According to r2SCAN+rVV10, SO3 (P21/c) has an energy of formation of -1.16 eV per atom. Experimentally, SO3 (P21/c) has a formation enthalpy of -454.5 kJ/mol (β, 298 K).
According to r2SCAN, La2Mg2Al15(10-11) (R-3m) has a work function of 3.84 eV.
At the r2SCAN+DMFT at 600 K with no U on the anions and a fixed double counting, paramagnetic, from the conductivity under 0.5 eV level, CoV2Se4 (C2/m) (remark: as a metal, which may be false) shows a plasma energy of the conductivity under 0.5 eV by DMFT of 2.61 eV.
According to r2SCAN, Ca2Mn3O8 (C2/m) (temperature: 300) has a share of the heat-carrying phonons' scattering that is by four-phonon collisions at 300 K by the Boltzmann equation in r2SCAN of 3.0 % and a free path beyond which half of the heat is carried at 300 K by the Boltzmann equation in r2SCAN of 60.8 nm.
At the r2SCAN+rVV10 level, LaFeSi(001) (P4/nmm) shows a work function of 2.31 eV. In experiments on LaFeSi (P4/nmm), the work function is 3.2 eV (powder).
According to HSE06, CdGa4Sb4S (Cm) has a calculated band gap of 0.91 eV.
According to r2SCAN+rVV10, Tl4SiS4 (Cc) has an energy of formation of -0.63 eV per atom.
At the r2SCAN level, Mg4AuSn (Pnma) shows a density of 5.39 g/cm³, an energy above competing phases of 42 meV/atom, a cohesive energy of 2.60 eV/atom and a states at Fermi level of 0.34 per eV per atom.